DFT-PBEsol predicts that TiTaAl4 (F222) has a DOS within ~0.2 eV of E_F of 1.089 states/eV per atom and a highest spin magnetic moment among all atomic sites of 0.000 μ_B.
DFT (r2SCAN) gives CoNi3 (R-3m) a DOS within ~0.2 eV of E_F of 1.052 states/eV per atom, a mean carrier speed at the Fermi energy of 3.472 10⁵ m/s, a spin polarization ratio near the Fermi energy of -73.85 % and a highest spin magnetic moment among all atomic sites of 1.895 μ_B. In experiments on CoNi3 (alloy, Fm-3m), the ordered moment is 1.9 μB (for Co, neutron diffuse scattering).
SCAN predicts that Fe4S3Te (P4mm) (ε_biax = +3% in the (001) plane) (remark: doubtful) has a DOS within ~0.2 eV of E_F of 0.556 states/eV per atom.
DFT-PBEsol predicts that CoPdNi2 (Pmm2) (biaxially strained by +2.4% in the (010) plane, cell otherwise fixed) has a DOS within ~0.2 eV of E_F of 1.496 states/eV per atom, a mean carrier speed at the Fermi energy of 2.002 10⁵ m/s, a spin polarization ratio near the Fermi energy of -79.10 %, a highest spin magnetic moment among all atomic sites of 1.856 μ_B and a half-trace of the in-plane stress tensor (compression negative) of 10.09 GPa.
DFT (r2SCAN) gives HfZr2N3 (Immm) (ε_biax = +1% in the (100) plane) a DOS within ~0.2 eV of E_F of 0.319 states/eV per atom, an elastic strain energy of 3.950 meV atom⁻¹ and a half-trace of the in-plane stress tensor (compression negative) of 5.096 GPa.
DFT (r2SCAN) gives CoSe (cobalt(II) selenide) (P63/mmc) (with the lattice vectors of TiSe) a DOS within ~0.2 eV of E_F of 1.042 states/eV per atom, a mean carrier speed at the Fermi energy of 2.200 10⁵ m/s, a spin polarization ratio near the Fermi energy of -54.78 % and a highest spin magnetic moment among all atomic sites of 2.267 μ_B.
DFT-PBE gives B2 cobalt aluminide (Pm-3m) a DOS within ~0.2 eV of E_F of 0.441 states/eV per atom, a mean carrier speed at the Fermi energy of 3.050 10⁵ m/s, a polycrystalline shear modulus in the Voigt-Reuss-Hill approximation of 110.7 GPa, a modulus of elasticity (Hill average) of 276.2 GPa, a stiffness matrix element C11 of 282.1 GPa and a stiffness matrix element C12 of 132.0 GPa. Experiment gives it a Young's modulus of 300 GPa.
AM05 gives NaO (sodium peroxide) (P42/mmc) (remark: doubtful: the k-mesh, or the interpolation on it, may be too coarse) a DOS within ~0.2 eV of E_F of 0.746 states/eV per atom and a mean carrier speed at the Fermi energy of 2.278 10⁵ m/s.
DFT-PBE gives Pd (palladium) (Fm-3m) a DOS within ~0.2 eV of E_F of 2.216 states/eV per atom, a mean carrier speed at the Fermi energy of 2.745 10⁵ m/s, a polycrystalline shear modulus in the Voigt-Reuss-Hill approximation of 46.51 GPa, a modulus of elasticity (Hill average) of 128.0 GPa, a stiffness matrix element C11 of 201.6 GPa and a stiffness matrix element C12 of 156.4 GPa. In experiments on it, the shear modulus is 43.6 GPa (fcc, 298 K, annealed), the Young's modulus is 123 GPa (fcc), the C11 is 234.1 GPa (0 K, low-temperature limit) and the C12 is 176 GPa (cubic, single crystal, 298 K, adiabatic).
DFT (LDA) predicts that CoNi2Ag3 (Cm) has a DOS within ~0.2 eV of E_F of 1.585 states/eV per atom, a spin polarization ratio near the Fermi energy of -75.72 % and a highest spin magnetic moment among all atomic sites of 1.663 μ_B.
DFT-PBE gives LiCuPbN2 (P-4m2) (remark: doubtful) a DOS within ~0.2 eV of E_F of 0.165 states/eV per atom.
optB88-vdW gives Mg2CuGeO4 (Cm) a DOS within ~0.2 eV of E_F of 0.306 states/eV per atom.